{"formula": "SrAuSnF7", "sg": "Pc", "xc": "DFT-r2SCAN", "E_f [eV atom⁻¹]": -2.78}
{"formula": "ScRuSn2", "sg": "Pnma", "xc": "DFT-r2SCAN", "volumetric mass density [g/cm3]": 7.64, "decomposition energy ΔEd (compound minus competing phases) [meV per atom]": 83, "cohesion energy [eV atom⁻¹]": 4.62, "N(EF) [per eV per atom]": 0.59}
{"formula": "FeInMoO6", "sg": "P21", "xc": "r2SCAN+U", "net magnetic moment μ [μ_B/atom]": 0.00}
{"formula": "monoclinic germanium phosphide", "measured": "band gap = 0.9 eV", "xc": "G0W0 from r2SCAN", "minimum direct gap from r²SCAN-based G₀W₀ [eV]": 1.89, "r2SCAN-based G0W0 direct–fundamental gap difference [eV]": 0.24}
{"formula": "triclinic SrCuScF₆", "sg": "P1", "xc": "DFT-r2SCAN", "E_f [eV atom⁻¹]": -3.55}
{"formula": "MnFe2", "sg": "I4/mmm", "case": "(101) surface", "xc": "DFT-r2SCAN", "γ_surf [J m⁻²]": 2.20}
{"formula": "cubic tin", "sg": "Pm3̄m", "measured": "Sn (I41/amd): volume = 27.05 Å³/atom (diffraction)", "xc": "r2SCAN+rVV10", "atomic volume [Å³/atom]": 28.1}
{"formula": "rhombohedral magnesium tellurite", "sg": "R3̄", "xc": "r2SCAN+rVV10", "bulk modulus [GPa]": 40}